When CoTi2 in Fd-3m, no. 227 is calculated with SevenNet-l3i5 (machine-learned potential), the volume per atom is 15 Å3/atom.
When AsBaPt2 in I-42d, no. 122 is calculated with LDA+SOC, the DOS near EF (about ±0.2 eV) is 0.376 states/eV per atom.
Experimentally, unstrained Mg2N3P (Cmc21) has a band gap of 5.0 eV (powder, diffuse reflectance). When wurtzite-derived Mg2N3P (+1.5% [001] uniaxial strain, lateral dimensions fixed) is calculated with DFT-HSE06, the calculated energy gap is 5.0 eV.
We ran HISS on Cu3PtRuTa in Cc, no. 9 and found that its calculated energy gap is 0.0 eV.
We ran DFT-PBEsol on Ag3Ni in P4/mmm and found that its DOS near EF (about ±0.2 eV) is 0.602 states/eV per atom and its mean carrier speed at the Fermi energy is 5.009 10⁵ m/s.
When O8SnV3 in P2, no. 3 is calculated with DFT-PBEsol, the volume per atom is 10 Å3/atom.
When Cu2InPd4Y in R-3m, no. 166 is calculated with DFT-HSE06, the calculated energy gap is 0.0 eV.
We ran DFT-HSE06 on TiNb15 in Pm-3m (+2.4% biaxial strain in the (110) plane, other dimensions held) and found that its calculated energy gap is 0.0 eV.